Computed values

## ordered Cd0.5Zn0.5S [R3m, no. 160]
HSE06@PBE results
calculated band gap Eg: 2.21 eV

## CuIn4GaS8 [F-43m, no. 216], +2% biaxial strain in the (111) plane
PET-OMAD-S (machine-learned potential) results
volume: 21.4 Å3/atom

## Ba2ZrTiO6 [P4/mmm, no. 123], +1% biaxial strain in the (100) plane, other dimensions held
PBEsol results
lowest zone-centre optic mode frequency (negative when imaginary): -310.0 cm-1

## SnSTe [P-6m2]
PET-OMat-S (machine-learned potential) results
remark: doubtful: it includes the strain energy of another functional's geometry
E_form: 0.03 eV per atom

## Ag9InBi2 [P-6m2, no. 187]
PET-OMAD-S (machine-learned potential) results
volume: 19.7 Å3/atom

## GaScB2N4 [Cm, no. 8], on the lattice of GaAlB2N4
LDA results
calculated band gap Eg: 2.38 eV

## Li8TiO6 [P63cm, no. 185]
LDA results
C33: 146.2 GPa
C44: 64.75 GPa
ν (Hill average): 0.240
speed of sound (longitudinal, polycrystalline): 7.982 km/s
polycrystalline shear wave velocity: 4.667 km/s
ΘD (elastic): 741.9 K

## ordered Ge0.5Si0.5O2 [Cmmm, no. 65]
PW91 results
effective mass of electrons: 0.35 mₑ

## gray tin (tin)
PBE results
remark: without LO-TO splitting
ω_max(Γ): 173 cm-1
lab value: Sn (diamond cubic (alpha-Sn), Fd-3m): highest zone-centre phonon = 198 cm⁻¹ (film, 300 K, Raman spectroscopy)

## LiBiSn2O6 [R3, no. 146], at 8 GPa
HSE06@PBE results
calculated direct gap Eg,dir: 3.919 eV

## ZrMoN2 [P-3m1]
PBEsol results
volume: 10.9 Å3/atom

## SrHgBr3 [R3c, no. 161]
vdW-DF-C09 results
remark: without LO-TO splitting
ω_max(Γ): 140 cm-1

## In6SbAs2P3 [P31m, no. 157], -2% biaxial strain in the (0001) plane
GFN1-xTB (tight binding) results
E(ε) − E(0): 7.033 meV atom⁻¹
average of the two in-plane principal stresses (tension taken as positive): -2.027 GPa

## Hg2ZnS2Se [I-4m2, no. 119]
LDA results
E_form: -0.44 eV per atom

## CsCrBr3 [C2/m]
MACE-MPA-0 (machine-learned potential) results
remark: without LO-TO splitting
ω_max(Γ): 250 cm-1

## Nb3VSe6 [P6322, no. 182], +0.75% uniaxial strain along [1-100]
PBEsol results
total magnetic moment per atom: 0.20 μ_B/atom

## LiHgP [F-43m], +3% biaxial strain in the (111) plane
PET-MAD-S 1.6+D3(BJ) (machine-learned potential) results
E(ε) − E(0): 12.52 meV atom⁻¹
average of the two in-plane principal stresses (tension taken as positive): 3.408 GPa

## Li3Pb [Fm-3m, no. 225]
r2SCAN results
lowest zone-centre optic mode frequency (negative when imaginary): 194.4 cm-1

## WSi3O8 [C2]
PBEsol results
remark: doubtful: a missing or small moment may come from starting with too little spin, or none
orientationally averaged effective hole mass (harmonic average): 6.589 mₑ

## CaPd2 [Fd-3m], on the lattice of BaPd2
PBEsol results
mean NN distance: 2.971 Å
average Ca-site bond length (16 nearest neighbors): 3.331 Å

## Ag2MgC2O6 [R-3]
LDA results
remark: doubtful
orientationally averaged effective hole mass (harmonic average): 3.941 mₑ

## ZrGeSi2O8 [Imm2, no. 44]
SevenNet-l3i5+D3(BJ) (machine-learned potential) results
E_form: -2.48 eV per atom

## B1 zirconium nitride
PBEsol results
E_form: -1.97 eV per atom
lab value: formation enthalpy = -87 kcal/mol (298 K)

## WZ indium phosphide
GFN1-xTB (tight binding) results
polycrystalline shear modulus in the Voigt-Reuss-Hill approximation: 25.65 GPa
E_Hill: 68.31 GPa
C11: 103.6 GPa
C12: 51.75 GPa
C13: 43.17 GPa
C33: 126.6 GPa
lab value: InP (F-43m): shear modulus = 34 GPa; InP (zincblende, F-43m): Young's modulus = 93.8 GPa (isotropic polycrystal average)